HSE06 gives Cs₂MnH₃F₃ (Fmm2) (remark: doubtful: it includes the strain energy of another functional's geometry) a formation energy referenced to the Fm3̄m phases of Cs₂MnF₆ and Cs₂MnH₆ of -31.98 meV/atom. LDA predicts that a freestanding sheet of InSbTe₃ (C2/m) (1L nanosheet) (remark: doubtful) has a DOS within ~0.2 eV of EF of 0.078 states/eV per atom. LDA predicts that a freestanding sheet of 3R-niobium diselenide (1L nanosheet) has a formation enthalpy of -0.83 eV per atom. PBEsol gives a freestanding sheet of Nb₂S₃Te (Pmn2₁) (2L) a calculated E_gap of 0.00 eV. PBE gives a (112̄0)-oriented surface of MgZnO₂ (R3̄m) (7.5-Å-thick slab) (remark: doubtful: it includes the strain energy of another functional's geometry) a surface energy of 1.98 J m⁻². SevenNet-0 (machine-learned potential) predicts that Si₂GeO₆ (C2) has a Γ-point frequency of the computational cell's topmost phonon branch of 1084 cm^-1 and a formation energy referenced to the P3221 phases of SiO₂ and GeO₂ of 12.70 meV/atom. r2SCAN gives SnGe (P6₃mc) a volume of 28.8 Å³ per atom. SevenNet-0 (machine-learned potential) predicts that Na substituting for Ca in Ca2ZnP2 (I4/mmm) (1 in 10) has a substitution energy E_sub of 2.05 eV. LDA gives a sheet of YInTe2Cl2 (Pc) (2 layers) (remark: doubtful) an ionisation energy of 5.51 eV. PET-OMat-S (machine-learned potential) predicts that a neutral missing selenium atom (next to 3 Ti) in TiSnSe₄ (P3̄m1) (vs. pure elements, 24 atoms/cell) (remark: doubtful: it includes the strain energy of another functional's geometry) has a formation energy E_f of 1.90 eV. r2SCAN+SOC predicts that indium on the zinc site in CaZn₂Sb₂ (P3̄m1) (1 out of 12) has a DOS within ~0.4 eV of EF of 0.122 states/eV per atom. PBEsol gives chlorine on the oxygen site (next to 6 Mg) in LiMg₆MnO₈ (P4/mmm) (1 out of 16) a DOS within ~0.4 eV of EF of 0.075 states/eV per atom, an electron spin polarization in an energy window around EF of 80.13 %, a M_tot per cell of 8.998 μB and a max. atomic spin moment ms of 3.629 μB. r2SCAN predicts that a neutral missing silicon atom (6-fold site) in PtNi₃Si₄ (Amm2) (vs. pure elements, 32 atoms/cell) (remark: doubtful: it includes the strain energy of another functional's geometry) has a formation energy E_f of 1.00 eV. PBEsol gives a (100)-oriented surface of D023 zirconium trialuminide (I4/mmm) (6.0-Å-thick slab) a mean nearest-neighbour (NN) spacing of 2.817 Å, a slab thickness between the outermost nuclei of 4.183 Å and a shortest interatomic distance d_min of 2.783 Å. MACE-MPA-0 (machine-learned potential) predicts that a neutral carbon interstitial in HfTaNbC₃ (P3m1) (vs. pure elements, 24 atoms/cell) has a formation energy E_f of 4.67 eV. PET-OMat-S (machine-learned potential) gives Sn₂SiGe₃N₈ (Pm) a VRH shear modulus G of 54.82 GPa, an E_VRH of 141.0 GPa, a Γ-point frequency of the computational cell's topmost phonon branch of 874.2 cm^-1 and a formation energy referenced to the P6̄ phases of Sn₃Ge₃N₈ and Si₃Ge₃N₈ of 51.33 meV/atom. PET-OMat-S+D3(BJ) (machine-learned potential) gives Li3PSe3S (Cm) a volume of 20.9 Å³ per atom. PBE predicts that a (001)-oriented surface of clinopyroxene magnesium metagermanate (C2/c) (7.6-Å-thick slab) has an ionisation energy of 6.56 eV. PET-MAD-S 1.6 (machine-learned potential) predicts that the (110) surface of CsCl-type CsH (Pm-3m) (21.8 Å film) has a surface energy of 0.18 J m⁻². PET-MAD-S 1.6+D3(BJ) (machine-learned potential) predicts that the (11-20) surface of InGaAsSb (R3m) (6.6 Å film) has a surface energy of 0.71 J m⁻². MACE-MPA-0 (machine-learned potential) gives SiO2 (I-4) (remark: doubtful) a volume of 16.6 Å³ per atom. When SiO2 (P3221) is measured, the volume is 12.54 Å³/atom (diffraction). PBEsol predicts that Ba₂SO₅ (C2/m) (remark: doubtful) has a directionally averaged hole effective mass (harmonic mean) of 3.314 m0. r2SCAN+rVV10 gives Ge₂SiP₃ (Cm) a calculated E_gap of 0.40 eV. r2SCAN predicts that AlGaSb₂ (P4̄m2) has a bulk modulus B0 of 55 GPa. r2SCAN gives a neutral silicon antisite on the platinum site (site 4 of 4) in Pt₄GeSi₃ (Pm) (calculated in a cell of 32 atoms) a DOS within ~0.4 eV of EF of 0.277 states/eV per atom. PBEsol gives a (001)-oriented surface of hafnium titanate (C2/m) (7.2-Å-thick slab) a mean nearest-neighbour (NN) spacing of 1.916 Å, a slab thickness between the outermost nuclei of 7.119 Å and a shortest interatomic distance d_min of 1.844 Å. PBE predicts that a (100)-oriented surface of In₂GaSb₃ (I4̄m2) (6.9-Å-thick slab) has a mean nearest-neighbour (NN) spacing of 2.783 Å, a slab thickness between the outermost nuclei of 5.238 Å and a shortest interatomic distance d_min of 2.692 Å. HSEsol predicts that In₅GaP₂As₄ (P1) has a calculated largest gap near EF of 0.251 eV and a calculated energy separation between the highest filled and lowest empty states of 0.251 eV. EAM (force field) gives a (001)-oriented surface of PdNi₂ (C2/c) (8.4-Å-thick slab) a surface energy of 1.56 J m⁻². PBE predicts that TaWSi₄ (Cmmm) has a DOS within ~0.2 eV of EF of 0.236 states/eV per atom. PBE0@PBE gives a freestanding sheet of BiInSe₃ (P2₁/m) (1L nanosheet) an electron affinity χ of 4.64 eV. PBE predicts that a (112̄0)-oriented surface of AgScS₂ (R3m) (5.6-Å-thick slab) has an electron affinity χ of 4.05 eV.